When indium-site titanium in orthorhombic perovskite YInO3 (1 in 8) is calculated with r2SCAN+D3(BJ), the calculated widest gap near the Fermi level is 3.316 eV and the calculated gap between filled and empty levels is 0.427 eV. Measurements on undoped YInO3 (P63cm) find a band gap of 3.8 eV (powder, diffuse reflectance edge).
When Ni4CuRhAl8 (space group Cmmm) is calculated with BEEF-vdW, the density of states within about 0.4 eV of the Fermi level is 0.696 states/eV per atom.
When titanium-site hafnium in TiV5W2 (space group I4/mmm) (1 in 4) is calculated with r²SCAN, the density of states within about 0.4 eV of the Fermi level is 1.350 states/eV per atom.
When a neutral Mg vacancy (site 2 of 2) in Mg2AlBiO6 (space group R3) (40-atom cell) is calculated with HSE, the calculated widest gap near the Fermi level is 1.511 eV, the calculated gap between filled and empty levels is 0.185 eV, the net spin moment of the cell is 2 μB and the largest spin moment on one atom is 0.429 μB.